HfSiC2 (space group P3m1), +1.5% [1-100]/[0001] shear strain | PBE (remark: doubtful) | static permittivity 16.7
ZnMgO2 (space group R-3m) | PBE | static permittivity 18.2
ZrPCl (space group P3m1) | PBE+D3(BJ) | static permittivity 21.5
alpha-quartz-type BeF2 | PBEsol | static permittivity 3.5
diamond (C) | PBEsol | static permittivity 5.9; vs measured: static permittivity 5.7 (diamond, CVD)
InScYN3 (space group P3m1) | PBEsol | static permittivity 45.4
InYN2 (space group R-3m), at 1.5 gigapascals | PBEsol | static permittivity 35.0
Al2InScN4 (space group P3m1), at 4.5 gigapascals | PBEsol | static permittivity 11.0
wurtzite CdS (space group P6_3mc) | PBE (remark: doubtful) | static permittivity 10.0; vs measured: static permittivity 8.9 (300 K)
Fe2P-type BaCl2, -1% strain applied along the [0001] axis | PBEsol | static permittivity 10.7; vs measured: unstrained BaCl2 (Pnma): static permittivity 11 (anhydrous)
zinc-blende AlAs, at 2 gigapascals | PBEsol | static permittivity 11.3; vs measured: AlAs (zincblende, F-43m) at ambient pressure: static permittivity 10.1 (298 K)
ferroelectric NbLiO3 (space group R3c), ε_biax = -1% in the (10-10) plane | PBEsol | static permittivity 38.7; vs measured: unstrained NbLiO3 (R3c): static permittivity 28 (single crystal, 298 K, component along modulating field)
AcI3 (space group P63/m) | r2SCAN+D4 | static permittivity 8.8
Ag3VO4 (space group C2/c) | PBEsol (remark: doubtful) | static permittivity 11.9; vs measured: static permittivity 13 (polycrystal, 92% dense, 298 K, AC impedance spectroscopy)
CdMgSSe (space group P3m1) | PBEsol | static permittivity 8.3
w-BN (space group P63mc), +3% biaxial strain in the (0001) plane | r2SCAN | static permittivity 7.2; vs measured: unstrained BN (phase not stated): static permittivity 7.1 (298 K, from infrared measurement)
AlYO3 (space group R-3c), ε_biax = +1% in the (0001) plane | PBEsol (remark: doubtful) | static permittivity 50.0; vs measured: unstrained AlYO3 (orthorhombic, Pnma): static permittivity 16 (at 1 MHz)
RbAsF6 (space group R-3) | PBE | static permittivity 4.7
zinc-blende CdTe (space group F-43m), at 1 gigapascals | PBEsol (remark: doubtful) | static permittivity 11.9; vs measured: CdTe (zincblende, F-43m) at ambient pressure: static permittivity 10.2 (300 K)
rock-salt KH | PBE | static permittivity 8.3
Zn7CdS8 (space group P3m1), +3.6% [0001]/[1-100] shear strain | PBE | static permittivity 9.6
Al3PAs2 (space group Imm2), +2% uniaxial deformation along [100], cell otherwise fixed | PBE | static permittivity 11.4
ferroelectric TaLiO3 (space group R3c) | PBEsol | static permittivity 40.6; vs measured: static permittivity 44 (single crystal, SAW substrate)
TiCaO3 (space group P4mm) | RPBE+U (remark: doubtful: it relaxed to a cell whose proportions differ from the given one's by over 8%) | static permittivity 16.7; vs measured: TiCaO3 (Pnma): static permittivity 167.7 (ceramic, 298 K, at 1 MHz)
TiSrO3 (space group R3m) | PBE | static permittivity 116.7; vs measured: TiSrO3 (perovskite, Pm-3m): static permittivity 300 (298 K)
Al3PAsSb (space group P3m1) | PBEsol (remark: doubtful) | static permittivity 12.1
TiO2 (space group P6_222) | PBEsol | static permittivity 8.1; vs measured: TiO2 (phase not stated): static permittivity 90 (ceramic, typical value, at 60 Hz)
AuKS (space group Cmcm) | PBEsol | static permittivity 10.4
SnSiO4 (space group P2_1/c) | PBEsol | static permittivity 15.0
zinc-blende ZnSe (space group F-43m), ε_biax = -4.5% in the (001) plane | PBE (remark: doubtful) | static permittivity 10.4; vs measured: unstrained ZnSe (F-43m): static permittivity 9.1 (unclamped)
Ge3Si3N8 (space group P-6), ε_biax = +1% in the (0001) plane | PBE | static permittivity 9.2
GePN3 (space group Amm2), with the lattice vectors of SnPN3 | r2SCAN (remark: doubtful) | static permittivity 12.4